{"compound": "hcp Mg", "space_group": "P63/mmc", "system": "(0001) surface, 15.5 Å film", "method": "PBE+D3(BJ)", "work function [eV]": 3.72, "lab value": "work function 3.84 eV (hcp, (0001) face)"}
{"compound": "Sr2HfTiO6", "space_group": "I4/m", "method": "DFT (r2SCAN)", "remark": "doubtful", "mean electron effective mass [electron masses]": 0.82}
{"compound": "Fe-Co-Pt-Ni compound FeCoPtNi", "space_group": "Cm, No. 8", "method": "DFT (PBE)", "remark": "doubtful: it includes the strain energy of another functional's geometry", "formation energy [eV per atom]": -0.05}
{"compound": "Cd2ZnSSe2 (100) surface", "space_group": "I-4m2, No. 119", "system": "film thickness 6.3 Å", "method": "DFT (PBE)", "electron affinity [eV]": 4.10}
{"compound": "ordered In0.5Ga0.5Se", "space_group": "R3m, No. 160", "method": "r2SCAN+D3(BJ)", "lattice constant a [Å]": 3.881, "lattice constant c [Å]": 24.69}
{"compound": "Ir3Te2Se4", "space_group": "Cm, No. 8", "method": "rSCAN", "calculated band gap [eV]": 0.00}
{"compound": "Cd3Se2S (010) surface", "space_group": "Cmc21, No. 36", "system": "film thickness 7.4 Å", "method": "HSE06@PBE", "electron affinity [eV]": 4.14}
{"compound": "Ga3N2As (100) surface", "space_group": "Imm2, No. 44", "system": "film thickness 6.9 Å", "method": "DFT (LDA)", "electron affinity [eV]": 4.11}
{"compound": "Pb2MoWO8 (lead molybdenum tungsten oxide)", "space_group": "I-4, No. 82", "method": "DFT (PBE)", "mean electron effective mass [electron masses]": 1.17}
{"compound": "SiO2 (110) surface", "space_group": "I-4, No. 82", "system": "film thickness 12.5 Å", "method": "DFT (PBE)", "surface energy [J/m²]": 1.59, "lab value": "SiO2 (amorphous): mean surface energy 0.259 J/m² (296 K, heat of solution)"}
{"compound": "PbSnS2", "space_group": "R-3m", "system": "(10-10) surface, 5.9 Å film", "method": "LAK", "remark": "doubtful: it includes the strain energy of another functional's geometry", "surface energy [J/m²]": 0.20}
{"compound": "AlN (aluminum nitride)", "system": "(10-10) facet, film thickness 5.4 Å", "method": "DFT (PBEsol)", "ionization potential [eV]": 5.76, "lab value": "AlN (P63mc): ionisation energy 9.5 eV (air-exposed epitaxial film, unchanged after sputter and anneal, synchrotron ARUPS)"}
{"compound": "Na7LiB4O10", "space_group": "P1, No. 1", "method": "DFT (PBE)", "volume [Å³ per atom]": 11.6}
{"compound": "Fe-Pd-Ni compound FePdNi", "space_group": "Imm2, No. 44", "system": "(010) facet, film thickness 7.0 Å", "method": "DFT (PBEsol)", "net magnetic moment [μB per atom]": 1.34}
{"compound": "TiSnS4 (titanium tin sulfide)", "space_group": "Imma, No. 74", "system": "(110) facet, film thickness 10.2 Å", "method": "DFT (PBEsol)", "ionization potential [eV]": 6.29}
{"compound": "Rh2P", "space_group": "Fm-3m", "system": "(111) surface, 19.0 Å film", "method": "DFT (PBE)", "work function [eV]": 4.64}